Simulation summary

Task: estimate the rev-vdW-DF2 result for Pb4SSeTe2 (space group C2/m, No. 12) (-0.75% uniaxial strain along [100]) (remark: doubtful).
Answer: mh* (harmonic average over directions) 0.132 m₀

Task: estimate the PBEsol+D3 result for Mg3O8Sn5 (space group P4mm, No. 99).
Answer: calculated Eg^dir 1.211 eV

Task: estimate the RPBE result for N8Si3Zr3 (space group P-6, No. 174).
Answer: calculated band-gap energy 2.16 eV

Task: estimate the LDA result for Ge2Ni2Sr (space group I4/mmm, No. 139).
Answer: calculated band-gap energy 0.00 eV
Experiment gives Ge2Ni2Sr (I4/mmm) a band gap of 0 eV (ThCr2Si2 type, a metal, no gap).

Task: estimate the LDA result for SSe5Sn8Te2 (space group Pm, No. 6).
Answer: calculated band-gap energy 0.44 eV

Q: What does r2SCAN0 give for AlCdInO4 (space group R3m)?
A: The calculated Eg^dir is 3.699 eV.

Q: What does PBEsol give for AsIn4N2P (space group I-42m, No. 121)?
A: The atomic volume is 20.6 Å^3/atom.

Task: estimate the r2SCAN result for a sheet of MoReS4.
Answer: a-axis length 5.480 Å, b lattice parameter 6.408 Å, mean nearest-neighbour (NN) spacing 2.380 Å, geometric thickness (center to center of the outermost atoms) 3.220 Å, minimum first-shell distance around Mo 2.406 Å and distance from Mo to its farthest first-shell neighbor 2.448 Å

Task: estimate the LDA result for Fe3Ni5 (space group Pmm2, No. 25) (+0.5% biaxial strain in the (001) plane).
Answer: electronic density of states near the Fermi level (within about 0.2 eV) 1.047 states/eV per atom, DOS spin polarization near EF -64.34 % and largest local magnetic moment (spin contribution) 2.594 Bohr magnetons

Q: What does PBE give for O9SnSr3Ti2 (space group P4/mmm, No. 123)?
A: The lowest optical phonon frequency at Γ (imaginary shown as negative) is -180.4 cm-1, the average electronic part of the relative permittivity is 5.426, the n_avg (long-wavelength limit, mean over directions) is 2.329 and the birefringence Δn (ne − no) is -0.031.

Task: estimate the PBE result for KSScTe (space group R3m, No. 160) (+1.5% uniaxial strain along [11-20]).
Answer: a-axis length 4.058 Å, length of lattice vector c 23.36 Å, mass density 3.611 g/cm³, mean nearest-neighbour (NN) spacing 2.863 Å, minimum first-shell distance around S 2.658 Å and distance from S to its farthest first-shell neighbor 2.688 Å

Q: What does MACE-MPA-0 (machine-learned potential) give for Co2Ni2GeSi (space group P-6m2)?
A: The lowest optical phonon frequency at Γ (imaginary shown as negative) is 88.85 cm-1.

Task: estimate the PBEsol result for BiO6Pb2Ta (space group Amm2, No. 38).
Answer: mass density 8.982 g/cm³, mean nearest-neighbour (NN) spacing 2.068 Å, a-axis length 8.066 Å, b lattice parameter 6.326 Å, length of lattice vector c 6.523 Å and avg. NN distance at the Bi site (6 neighbors) 2.318 Å

Task: estimate the RPBE result for wurtzite gallium(III) nitride.
Answer: atomic volume 12.2 Å^3/atom
In experiments on GaN (P63mc), the volume is 11.52 Å³/atom (diffraction).

Q: What does SevenNet-0 (machine-learned potential) give for Fe2Ni5Pt (space group Pmmm, No. 47)?
A: The VRH shear modulus G is 54.03 GPa, the Hill-averaged Young's modulus is 147.6 GPa, the isotropic Poisson ratio (VRH) is 0.365, the polycrystalline P-wave velocity is 4.877 km/s, the speed of sound (shear waves, polycrystal) is 2.246 km/s and the Debye characteristic temperature from elastic data is 332.5 K.

Q: What does PBE give for VMoGe4 (space group P21/m) (-3% uniaxial strain along [100])?
A: The electronic density of states near the Fermi level (within about 0.4 eV) is 0.462 states/eV per atom, the E_strain is 9.396 meV/atom and the tension-positive uniaxial stress is -6.404 GPa.

Task: estimate the PBE result for AlNbO4 (aluminium niobate) (space group P-421m, No. 113).
Answer: electron effective mass 2.34 m₀

Q: What does TPSS give for HgMnSSe (space group Cm) (+3% biaxial strain in the (001) plane)?
A: The largest local magnetic moment (spin contribution) is 4.219 Bohr magnetons.

Q: What does rVV10 give for MgSe2Sn (space group P4/nmm, No. 129) (remark: doubtful: the gap is so narrow that the bands may be inverted)?
A: The electron effective mass is 0.33 m₀.

Task: estimate the rigid-ion Morse (force field) result for Ni4TiSiO8 (space group F-43m) (-0.8% uniaxial strain along [001]).
Answer: E_strain 0.368 meV/atom and tension-positive uniaxial stress -1.470 GPa

Q: What does EAM (force field) give for TaCuAl10 (space group R-3)?
A: The bulk modulus B0 is 83 GPa.

Q: What does PBE give for Nb2AlC MAX phase (space group P63/mmc)?
A: The a-axis length is 3.116 Å, the length of lattice vector c is 13.93 Å, the mass density is 6.374 g/cm³, the mean nearest-neighbour (NN) spacing is 2.358 Å, the minimum first-shell distance around Nb is 2.185 Å and the distance from Nb to its farthest first-shell neighbor is 2.185 Å.
When Nb2AlC (P63/mmc) is measured, a = 3.107, c = 13.888 Å (polycrystal, aluminium-poor samples) and the density is 6.44 g/cm³ (ceramic).

Task: estimate the PET-OMat-S (machine-learned potential) result for As4CdSY4 (space group R3m, No. 160).
Answer: atomic volume 32.7 Å^3/atom

Q: What does r2SCAN give for O9Ta2Zn4 (space group P-3c1, No. 165) (-0.5% biaxial strain in the (0001) plane)?
A: The a-axis length is 5.158 Å, the length of lattice vector c is 14.23 Å, the mass density is 7.774 g/cm³, the mean nearest-neighbour (NN) spacing is 1.949 Å, the minimum first-shell distance around O is 1.894 Å and the distance from O to its farthest first-shell neighbor is 2.308 Å.